Simulation summary

We ran DFT-HSE06 on ordered In0.4Ga0.6P (No. 5) (lattice parameters set to In2Ga3As5 values) and found that its computed Eg (direct) is 0.963 eV. As measured, In0.4Ga0.6P (alloy, F-43m) has an optical gap of 1.85 eV (approximate, 3.5-4 nm film made by ion implantation on GaP(111), optical absorption).

We ran MACE-MPA-0 (machine-learned potential) on YScSi2O7 (No. 12) (C2 configuration, 67% heteroatomic pairs) and found that its volume per atom is 12.6 Å3/atom.

We ran DFT-PBE on TaNbC2 (P-3m1) and found that its density of states N(E) averaged over approximately EF ± 0.2 eV is 0.458 states/eV per atom, its mean Fermi velocity ⟨vF⟩ is 4.190 10⁵ m/s, its shear modulus (VRH average) is 165.5 GPa, its Hill Young's modulus EH is 417.3 GPa, its elastic modulus C11 is 503.8 GPa and its elastic modulus C12 is 134.2 GPa.

We ran vdW-DF-cx on Sc5InN6 (No. 123) and found that its volume per atom is 11.6 Å3/atom.

When cubic hafnium(IV) nitride is calculated with DFT-PBE, the volume per atom is 10.8 Å3/atom. Experiment gives it a volume of 10.75 Å³/atom (diffraction).

We ran SevenNet-0 (machine-learned potential) on ordered CuGa0.5In0.5O2 (No. 164) and found that its shear modulus (VRH average) is 31.35 GPa, its Hill Young's modulus EH is 87.43 GPa, its elastic modulus C11 is 165.8 GPa, its elastic modulus C12 is 93.89 GPa, its elastic modulus C13 is 107.7 GPa and its elastic modulus C33 is 380.6 GPa.

When zirconium silicate (No. 36) is calculated with DFT-PBE, the volume per atom is 23.8 Å3/atom. When ZrSiO4 (I41/amd) is measured, the volume is 10.88 Å³/atom (diffraction).

When silicon carbide (No. 51) is calculated with DFT (LDA), the density of states N(E) averaged over approximately EF ± 0.2 eV is 0.215 states/eV per atom.

We ran DFT-PBEsol on ScV3As5 (No. 189) (6 GPa) and found that its volume per atom is 21.1 Å3/atom.

When cubic potassium hexachlorohafnate is calculated with PET-OMat-S+D3(BJ) (machine-learned potential), the longitudinal sound velocity vl (polycrystalline) is 2.866 km/s, the aggregate shear-wave velocity VS is 1.553 km/s and the θD from the mean sound velocity is 171.1 K.

When ordered Ga0.25Al0.75P0.5As0.5 (No. 160) is calculated with DFT-PBEsol, the lattice parameter a is 3.937 Å, the lattice parameter c is 38.57 Å, the mass density is 3.488 g/cm³ and the mean nearest-neighbour distance is 2.389 Å.

When a sheet of CdNiTiTe4 is calculated with WC, the net spin moment is 0.04 Bohr magnetons per atom.

When ordered Ba0.5Sr0.5HfO3 (No. 123) (uniaxial [110] strain of +2%, laterally clamped) is calculated with DFT-PBE, the computed band gap is 3.60 eV.

We ran DFT-PBEsol on SrZn2Sb2 (P-3m1) and found that its volume per atom is 26.5 Å3/atom. Experimentally, it has a volume of 27.06 Å³/atom (diffraction).

We ran DFT-PBE on Pb3Se2Te (C2/c) and found that its relative energy vs. C2/m ordering is 3.488 meV/atom.

When Hf2ZrCN2 (No. 5) (ordered variant in Imm2) is calculated with PET-OMat-S (machine-learned potential), the volume per atom is 12.1 Å3/atom.

We ran PET-MAD-S 1.6 (machine-learned potential) on IrAgCuIn (No. 47) ((001) in-plane biaxial strain of -2.25%, no out-of-plane cell relaxation) and found that its energy relative to the unstrained structure is 19.44 meV/atom and its mean in-plane stress (negative in compression) is -9.499 GPa.

When HfPtS4 (No. 10) is calculated with optB88-vdW, the computed Eg (direct) is 0.960 eV.

We ran PET-MAD-S 1.6 (machine-learned potential) on NbTi5O12 (No. 12) ((001) in-plane biaxial strain of -2.4%, no out-of-plane cell relaxation) and found that its energy relative to the unstrained structure is 20.20 meV/atom and its mean in-plane stress (negative in compression) is -13.46 GPa.

We ran PBE+U on Cr3FeO6 (No. 36) and found that its lattice parameter a is 8.014 Å, its lattice parameter b is 10.05 Å and its lattice parameter c is 5.097 Å.

We ran DFT-PBE on WNi2Al (No. 225) (lattice parameters set to TiNi2Al values) and found that its net spin moment is 0.00 Bohr magnetons per atom.

We ran PET-MAD-S 1.6 (machine-learned potential) on ordered SrBiO2Br0.5Cl0.5 (No. 38) (-0.75% (001) biaxial strain) and found that its energy relative to the unstrained structure is 0.987 meV/atom and its mean in-plane stress (negative in compression) is -1.005 GPa.

We ran DFT-PBE on Y2BiAlO6 (No. 225) and found that its ΔEf is -2.13 eV per atom.

We ran DFT-PBEsol on Ti2ZrC3 (No. 139) and found that its volume per atom is 11.0 Å3/atom.

We ran DFT-r2SCAN on cubic Rb3Bi (uniaxial strain ε = +0.8% along [110]) and found that its energy relative to the unstrained structure is 0.123 meV/atom and its uniaxial stress (+ tensile, − compressive) is 0.112 GPa.

We ran DFT-PBE on TiPt2SeTe5 (No. 156) and found that its net spin moment is 0.05 Bohr magnetons per atom.

When gallium arsenide (No. 186) (lattice parameters set to InAs values) is calculated with SevenNet-l3i5+D3(BJ) (machine-learned potential), the bulk modulus B is 19 GPa. When unstrained GaAs (F-43m) is measured, the bulk modulus is 75.5 GPa.

When zircon-type gadolinium vanadate (+1% (110) biaxial strain) is calculated with PET-OMat-S (machine-learned potential), the energy relative to the unstrained structure is 1.441 meV/atom and the mean in-plane stress (negative in compression) is 1.623 GPa.

We ran EAM (force field) on D022 TaAl3 (I4/mmm) and found that its volume per atom is 16.8 Å3/atom. Experiment gives it a volume of 15.75 Å³/atom (293 K, diffraction).

We ran DFT-PBEsol on TiSi2C3 (No. 156) and found that its volume per atom is 11.2 Å3/atom.

When ordered Mg0.5Cd0.25Zn0.25O (No. 6) ((001) in-plane biaxial strain of +2%, no out-of-plane cell relaxation) is calculated with DFT-PBEsol, the min. optical phonon freq. at Γ (imag. as negative) is 83.44 cm⁻¹.

When Sr2AgInO4 (No. 123) is calculated with HSE06@PBE, the computed Eg (direct) is 3.156 eV.